DFT results

Formula & Symmetry & System & Functional & Remark & Result & expt. \\
\hline
InCuSe2 & R-3m & - & PET-MAD-S 1.6 (machine-learned potential) & - & atomic volume 26.3 Å³ per atom & InCuSe2 (I-42d): volume = 24.24 Å³/atom (diffraction) \\
ScCd3AlO6 & R3m & at 4 GPa & PBEsol & without LO-TO splitting & maximum zone-center phonon frequency (no LO-TO splitting) 709 cm⁻¹ & - \\
CdO & F-43m & at 3 GPa & SCAN & - & atomic volume 15.8 Å³ per atom & CdO (Fm-3m) at ambient pressure: volume = 12.94 Å³/atom (diffraction) \\
BaAg2InSn & I-4m2 & - & PBEsol & - & density of electronic states g(E) within roughly 0.2 eV on either side of the Fermi level 0.533 states/eV per atom; arithmetic mean of the Voigt and Reuss shear moduli 20.37 GPa; polycrystalline Young's modulus (Hill) 54.24 GPa; C11 82.00 GPa; C12 24.74 GPa; C13 50.10 GPa & - \\
FrNaSe & P4/nmm & - & r²SCAN+D4 & - & ε∞ (isotropic average) 3.999; polarization-averaged long-wavelength refractive index 2.000; birefringence Δn (ne − no) -0.008 & - \\
wolframite-type MgWO4 & P2/c & +1.6% biaxial strain in the (001) plane & r²SCAN+rVV10 & - & atomic volume 11.1 Å³ per atom & unstrained MgWO4 (P2/c): volume = 11.00 Å³/atom (diffraction) \\
Ga3Al2N4P & R3m & +0.5% biaxial strain in the (10-10) plane & r²SCAN+D3(BJ) & - & density of electronic states g(E) within roughly 0.2 eV on either side of the Fermi level 0.067 states/eV per atom; strain energy 0.594 meV per atom; average in-plane stress (σxx + σyy)/2 (tensile > 0) 1.633 GPa & - \\
Rb2NaIrO6 & Fm-3m & - & PBEsol & - & arithmetic mean of the Voigt and Reuss shear moduli 26.40 GPa; polycrystalline Young's modulus (Hill) 66.37 GPa; C11 82.54 GPa; C12 27.05 GPa; C44 25.53 GPa & - \\
MoWGe4 & Cmmm & at 9 GPa & LAK & - & calculated E_gap 0.00 eV & - \\
CsRbH2S2 & Pm & - & HSE06 & - & calculated lowest direct bandgap 4.137 eV & - \\
MgPtSi & P4/nmm & - & PBEsol & - & density of electronic states g(E) within roughly 0.2 eV on either side of the Fermi level 0.534 states/eV per atom & - \\
Sc2Zr2CoNiZn2 & I4mm & at 8 GPa & r²SCAN & doubtful: the average over energy may be far from the value at the Fermi level itself, and can even change the other way & density of electronic states g(E) within roughly 0.2 eV on either side of the Fermi level 0.750 states/eV per atom & - \\
Zn2Sb2O7 & C2/m & - & HSE06 & - & Debye temperature ΘD from the average sound velocity 338.9 K & - \\
Zr4Zn3In & P4/mmm & on the lattice of Zr4Au3In & LDA & - & density of electronic states g(E) within roughly 0.2 eV on either side of the Fermi level 0.883 states/eV per atom & - \\
1T-PtTe2 & - & - & PBEsol & - & density of electronic states g(E) within roughly 0.4 eV on either side of the Fermi level 0.407 states/eV per atom; arithmetic mean of the Voigt and Reuss shear moduli 38.87 GPa; polycrystalline Young's modulus (Hill) 97.24 GPa; C11 160.9 GPa; C12 54.47 GPa; C13 39.02 GPa & - \\
K2TeCl4I2 & I4/mmm & at 4.5 GPa & HSE06 & - & calculated lowest direct bandgap 2.592 eV & - \\